Within WC, t-lanthanum niobate is found to have an average volume per atom of 14 Å³ per atom. When LaNbO4 (C2/c) is measured, the volume is 13.95 Å³/atom (diffraction).

orthorhombic AuP2I (#51) was studied in PET-OMat-S (machine-learned potential), where its average volume per atom equals 25 Å³ per atom.

Within MACE-MPA-0 (machine-learned potential), orthorhombic MgZn4S5 (#44) is found to have an average volume per atom of 21 Å³ per atom.

Within GGA-PBEsol, orthorhombic TaTi3Zn2Si2 (#42) is found to have an average volume per atom of 15 Å³ per atom.

orthorhombic lutetium nickel borocarbide (LuNi2B2C) (#69) was studied in LDA, where its average volume per atom equals 10 Å³ per atom.

graphite (carbon) (#194) was studied in LDA (remark: doubtful: the pseudopotential, basis or grid may have caused an error), where its average volume per atom equals 8 Å³ per atom. As measured, it has a volume of 8.82 Å³/atom (diffraction).

Within PBE+D3(BJ), rhombohedral indium monotelluride (InTe) (#160) is found to have an average volume per atom of 35 Å³ per atom. Experiment gives InTe (Fm-3m) a volume of 29.22 Å³/atom (diffraction).

Within GGA-PBEsol, wurtzite indium arsenide is found to have an average volume per atom of 28 Å³ per atom. In the lab, InAs (F-43m) shows a volume of 27.79 Å³/atom (diffraction).